Computed values

With DFT-LDA, we obtain for Sn₂CuO₃ (P4/nmm) a density of states within about 0.4 eV of the Fermi level of 0.223 states/eV per atom.

With DFT (PBEsol), we obtain for MgZn2CdO4 (Pm) (remark: doubtful) a static permittivity of 10.

With HSE06 hybrid DFT, we obtain for a (111) slab of cuprite Cu₂O (slab thickness = 7.5 Å) an ionization energy of 5.8 eV. As measured, it has an ionisation energy of 5.78 eV ((111) face, 90 K, 6 eV laser photoemission).

With DFT (PBE), we obtain for Ga₆NP₂As₃ (Cm) (remark: doubtful: it includes the strain energy of another functional's geometry) an energy of formation of -0.2 eV/atom.

With DFT (PBE), we obtain for a (101̄0) slab of omega-phase Ti (slab thickness = 6.6 Å) a density of states within about 0.2 eV of the Fermi level of 1.776 states/eV per atom.

With DFT-LDA, we obtain for Sr₃ZrTi₂O₉ (Cmmm) a volume of 12 Å³/atom.

With DFT (PBEsol), we obtain for a (110) slab of BeFeCoSi (F4̄3m) (slab thickness = 7.5 Å) (remark: doubtful) a density of states within about 0.2 eV of the Fermi level of 0.849 states/eV per atom.

Calculations on a slab cut parallel to the (110) plane of MgSiN₂ (roughly 10 angstroms thick, using the ordered phase's crystallographic axes, outermost magnesium atoms replaced by germanium) with DFT (PBE) yield an ionization energy of 5.4 eV.

Calculations on a (112̄0) slab of NbWCN (P3m1) (slab thickness = 8.8 Å) with BLYP yield a density of states within about 0.2 eV of the Fermi level of 0.523 states/eV per atom.

With DFT (PBEsol), we obtain for a N-on-O substitution (N_O) (next to 1 In and 3 Zn) in MgZn₂In₂O₆ (R3m) (5.56% N-doped) a net spin moment of the cell of 1 μB and a largest spin moment on one atom of 0.246 μB.

With PBE+D3(BJ), we obtain for a Ta-on-Ti substitution (Ta_Ti) in TiSn₂S₆ (P3̄m1) (1/4 substitution) (remark: doubtful) a net spin moment of the cell of 0.334 μB and a largest spin moment on one atom of 0.075 μB.

With PBE+D3(BJ), we obtain for a two-dimensional crystal of MoSeS (C2/m) (number of layers: 2) an electron affinity of 4.1 eV.